First-principles data

With r2SCAN, we obtain for MgNb2O5 (Cmcm) a lowest photon energy hν with α ≥ 10 μm⁻¹ of 0.893 eV, an optical reflectance for 589 nm light of 20.45 %, a refractive index n (λ = 589 nm) of 2.399, an optical extinction coefficient at a wavelength of 589 nm of 0.713, a refractive index n (λ = 193 nm) of 1.991 and an optical extinction coefficient at a wavelength of 193 nm of 1.092.
With r2SCAN, we obtain for orthorhombic RhSn₂ (Cmce, no. 64) ([100] axis strained uniaxially by -2%) a volume of 20.3 Å³ per atom. Experiment gives unstrained RhSn2 (I4/mcm) a volume of 19.25 Å³/atom (diffraction).
With LDA, we obtain for vacancy-ordered double perovskite Rb₂SeBr₆ (Fm3̄m, no. 225) ([111] axis strained uniaxially by +2.4%) (remark: doubtful) an electron band mass of 0.44 m_0.
With HSE06, we obtain for B1 zinc telluride a ΔE_f of -0.26 eV/atom. Experiment gives ZnTe (zincblende, F-43m) a formation enthalpy of -119.2 kJ/mol (298 K).
Calculations on AgAlO2 (Pna21) (-0.5% biaxial strain in the (001) plane) with GLLB-SC yield a calculated energy gap of 2.37 eV. When unstrained AgAlO2 (Pna21) is measured, the band gap is 2.83 eV.
Calculations on monoclinic Mo₂Fe₃Ni₄ (C2/m, no. 12) with SevenNet-l3i5 (machine-learned potential) yield a volume of 12.0 Å³ per atom.
With HISS, we obtain for tetragonal CoPd₃Ni₄ (I4/mmm, no. 139) an electronic DOS in a window of about ±0.2 eV centered on the Fermi energy of 0.244 states/eV per atom, a DOS spin polarization near E_F of -18.90 % and a maximum local spin moment of 2.032 μB.
Calculations on BaPbHfNbO6 (P4/nmm) with MACE-MPA-0 (machine-learned potential) yield a ΔE_f of -2.79 eV/atom.